Computed values

Ga3AlBP5 in R3m, #160 was studied in r2SCAN+SOC, where its calculated bandgap equals 1.0 eV.
Within PBEsol+DMFT, WTiGe2 in P-6m2 is found to have a calculated bandgap of 0.0 eV.
Cd4Hg4S7Se in P3m1 was studied in DFT (PBEsol) (remark: doubtful: the gap is so narrow that the bands may be crossed or inverted), where its calculated bandgap equals 0.0 eV.
Ba2MgO3 in Immm was studied in mBEEF, where its calculated bandgap equals 2.6 eV.
Y3Sc2InN6 in Cmmm was studied in HSE06 hybrid DFT, where its calculated bandgap equals 1.5 eV.
ScGaAl2N4 in Cmmm, #65 (+2% biaxial strain in the (100) plane, other dimensions held) was studied in HSE06 hybrid DFT, where its calculated bandgap equals 3.5 eV.
CsAgPo in P4/nmm was studied in HSE06 hybrid DFT, where its calculated bandgap equals 1.0 eV.
Li2BiSbO4 in P2/m was studied in HSE06 hybrid DFT, where its calculated bandgap equals 1.3 eV.
Within DFT-LDA, LiPbTeF in P4/nmm, #129 (at 6 GPa) is found to have a calculated bandgap of 0.9 eV.
ZnHg4Se2Te3 in I-4m2, #119 (on the lattice of CdHg4Se2Te3) was studied in r2SCAN+rVV10, where its calculated bandgap equals 0.0 eV.
CH3Cl in Cmc21, #36 (at 3 GPa) was studied in HSE06+D3, where its calculated bandgap equals 7.4 eV.
Within HSE06 hybrid DFT, beryllium oxide in I4/m, #87 (+4.5% biaxial strain in the (001) plane, other dimensions held) is found to have a calculated bandgap of 7.7 eV. As measured, unstrained BeO (wurtzite, P63mc) has a band gap of 10.6 eV.
thallium(I) orthovanadate in Imm2, #44 was studied in MN12-SX, where its calculated bandgap equals 3.4 eV.
HfCu in Pmma was studied in HSE06 hybrid DFT, where its calculated bandgap equals 0.0 eV.
Within rev-vdW-DF2, Cd3HgSe2Te2 in P3m1, #156 is found to have a calculated bandgap of 0.0 eV.
Within HSE06 hybrid DFT, SrAg2PbS4 in I-42m (-1.5% uniaxial strain along [100]) is found to have a calculated bandgap of 0.0 eV.